Simulation summary

ordered Mg₀.₅Cd₀.₅Te₀.₇₅Se₀.₂₅ [No. 5]
functional: DD-RSH-CAM with spin-orbit coupling
offset of the lowest direct gap above the band gap calculated with DD-RSH-CAM: 0.00 eV

SnGe₂As₃ [No. 12]
functional: r²SCAN+rVV10
E_f: -0.04 eV/atom

LaCrOS₂ [No. 62]
functional: r²SCAN+rVV10
total magnetic moment per atom: 0.60 μB/atom

Sr₃Ir [No. 162]
functional: r²SCAN+rVV10
sliding energy barrier: 2.64 meV/Å²
energy barrier for interlayer sliding at the more resistant gap if two exist: 2.64 meV/Å²

PdSnS [No. 198]
functional: r²SCAN+rVV10
volume: 19.3 Å³ per atom

La₂CuAl₇ [No. 99]
functional: r²SCAN
E_f: -0.46 eV/atom

Ag₁₆Hg₇PdGe₈S₃₂ [No. 1]
functional: r²SCAN
volume: 22.9 Å³ per atom

PbSe [No. 63]
functional: HSE
calculated bandgap: 1.33 eV
observed: PbSe (phase not stated): band gap = 0.27 eV (300 K, direct, at L point)

spinel Cu2GeO4 [I41/amd]
functional: r²SCAN+U
mass per unit volume: 5.88 g/cm³
decomposition energy (negative if stable): 16 meV/atom

HgTeO₃ [No. 2]
functional: r²SCAN
total magnetic moment per atom: 0.00 μB/atom

Sc₂Zr₃N₄ [No. 12]
functional: r²SCAN
bulk modulus K: 198 GPa

Cs2Sn2O3 [Pnma]
functional: r²SCAN+rVV10
volume: 26.2 Å³ per atom
observed: volume = 26.63 Å³/atom (diffraction)

ordered Mg₀.₂Zn₀.₈Te [No. 156]
functional: r²SCAN+rVV10
E_f: -0.61 eV/atom

Ti₆N [No. 163], (11-22) facet
functional: r²SCAN
E_surf: 2.37 J/m²

Hf3Cr2Ga6 [Pmmn]
functional: r²SCAN
maximum local moment m_max: 2.97 μB
magnetization: 0.00 T
Fermi-level spin polarization magnitude: 0.00 %
energy change from FM to the most stable non-FM ordering: -241 meV per magnetic atom

Hf7TaO16 [P1]
functional: r²SCAN0
mass per unit volume: 10.27 g/cm³
decomposition energy (negative if stable): 22 meV/atom